According to vdW-DF-cx, SnCaS2 (P4/mmm) (remark: without LO-TO splitting) has a maximum zone-center phonon frequency (no LO-TO splitting) of 224 cm-1.

At the GGA-PBEsol level, CuV4 (Fmmm) (at 12 GPa) shows an elastic-constant Debye temperature T_D of 438.3 K.

At the CHGNet 0.3.0 (machine-learned potential) level, AlGa4N2As3 (R3m) (remark: doubtful: it relaxed to a cell whose proportions differ from the given one's by over 8%) shows an average volume per atom of 17.9 Å3/atom.

At the GGA-PBEsol level, BaSrZr2O6 (Pmm2) shows a heat of formation of -3.39 eV/atom.

At the HSE06+D3 level, Bi2Au2O2SSe (P4mm) shows a calculated electronic band gap of 0.72 eV.

According to GGA-PBEsol, Hf2GeSiO8 (I-4) has an electron effective mass m* of 1.21 mₑ.

At the r²SCAN level, SnAl2SrBa2S9 (P-3m1) shows a crystal density of 4.006 g/cc, an average distance from each atom to its closest neighbor of 2.595 Å, a lattice parameter a of 6.855 Å, a cell length c of 8.386 Å and a S-site bond length averaged over the 2 nearest neighbours of 2.424 Å.

According to r²SCAN, Ag3Mg4 (I4/mmm) has an average volume per atom of 18.5 Å3/atom.

According to GGA-PBEsol, Pd3Si4 (C2/m) has a heat of formation of -0.41 eV/atom.

According to GGA-PBEsol, Ga2Co4FeMn (R3m) (+2.4% biaxial strain in the (11-20) plane) has an average DOS within approximately ±0.4 eV of the Fermi level of 0.619 states/eV per atom, a spin polarisation of the electronic states near the Fermi level of 22.55 %, a maximum site-projected spin moment of 2.844 Bohr magnetons, a total energy per atom referenced to zero strain of 15.41 meV per atom and an average in-plane stress (σ_xx + σ_yy)/2 (tensile > 0) of 8.651 GPa.

At the SevenNet-0+D3(BJ) (machine-learned potential) level, LiH4PCO3 (P21/c) (+2.4% uniaxial strain along [010]) shows a total energy per atom referenced to zero strain of 0.613 meV per atom and an applied uniaxial stress (σ > 0 for tension) of 0.896 GPa.

According to r2SCAN+D3(BJ), C3H6N8 (P-1) (-1% biaxial strain in the (001) plane) (remark: doubtful) has a direction-averaged hole mass m_h (harmonic mean) of 2.582 mₑ.

According to rVV10, Ca2CrO3Br (P4/nmm) (remark: not the ground state) has a C33 of 49.40 GPa, a C44 of 27.49 GPa, a maximum site-projected spin moment of 2.354 Bohr magnetons and a Poisson's ratio (Hill) of 0.228.

According to HISS+SOC, PdPt5Ta4 (P4/mmm) (+4.5% uniaxial strain along [100], other dimensions held) has a calculated electronic band gap of 0.00 eV.

According to r2SCAN+D3(BJ), TiSOCl6 (P-1) (-3% biaxial strain in the (001) plane) has a maximum first-shell S–neighbour separation r_max of 1.461 Å and an ε_⊥ (normal to the (001) plane) of 2.615 %.

According to GGA-PBEsol, UO3 (P6/mmm) (remark: without LO-TO splitting) has a maximum zone-center phonon frequency (no LO-TO splitting) of 646 cm-1.

At the PET-MAD-S 1.6 (machine-learned potential) level, SrPdCu4 (P-6m2) (+0.75% biaxial strain in the (0001) plane) shows a total energy per atom referenced to zero strain of 0.723 meV per atom and an average in-plane stress (σ_xx + σ_yy)/2 (tensile > 0) of 0.921 GPa.

According to PET-OMAD-S+D3(BJ) (machine-learned potential), thoreaulite (SnTa2O6) (-1% uniaxial strain along [010]) has an average volume per atom of 12.6 Å3/atom. Measurements on unstrained SnTa2O6 (Cc) find a volume of 12.85 Å³/atom (diffraction).

According to optB88-vdW, GaInNb4C2 (P-6m2) has an average DOS within approximately ±0.2 eV of the Fermi level of 0.459 states/eV per atom.

According to LDA, Al3Ag3Co2 (P4/mmm) (at 10 GPa) has a net spin moment of 0.03 μB/atom.

According to SOGGA, BiTaNa2S6 (R-3) has an average DOS within approximately ±0.2 eV of the Fermi level of 0.593 states/eV per atom.

According to r²SCAN, Rb4Te3Se (Pm) has an electron effective mass m* of 0.95 mₑ.

According to r²SCAN, Al3PtFe2 (P4/mmm) (+2% uniaxial strain along [100], other dimensions held) (remark: doubtful) has a total energy per atom referenced to zero strain of 23.52 meV per atom.

At the HSE level, V7Ge (Pm-3) shows a compression modulus of 207 GPa.

At the HSE level, VKCl6 (F-43m) (+1% uniaxial strain along [111]) shows a calculated electronic band gap of 2.00 eV.

At the rVV10 level, C8H10 (Pbca) (-1.5% biaxial strain in the (100) plane) (remark: doubtful: two programs disagree under rVV10) shows an average volume per atom of 8.9 Å3/atom. In the lab, unstrained C8H10 (Pbca) shows a volume of 9.77 Å³/atom (150 K, diffraction).

According to HSEsol, ordered MgS0.5Te0.5 (Fdd2) has a calculated electronic band gap of 3.23 eV.

At the GW (G₀W₀@r2SCAN) level, PtSn4S10 (C2/m) shows a calculated electronic band gap of 2.33 eV.

At the HSE12s level, Pd9FeTi2 (P4/mmm) (+1.5% shear strain between [001] and [100]) shows a net spin moment of 0.39 μB/atom.

At the r2SCAN+D3(BJ) level, C13H9NSe (P212121) (at 2 GPa) shows a lowest zone-center optical phonon frequency (negative if imaginary) of 28.05 cm-1.

According to r²SCAN, Cu2Nb (I4/mmm) has an average volume per atom of 13.7 Å3/atom.

At the r²SCAN level, SrCd2Sn2 (P21/m) shows a compression modulus of 46 GPa.